Rb2SnSi3O9 (P63/m): calculated and measured properties

### Volume
| source | value | notes |
|---|---|---|
| HSE06 hybrid DFT | 14.38 Å³/atom | calculated |
| r2SCAN meta-GGA | 14.26 Å³/atom | calculated |
| r2SCAN+rVV10 | 14.07 Å³/atom | calculated |
| measured | 13.97 Å³/atom | diffraction |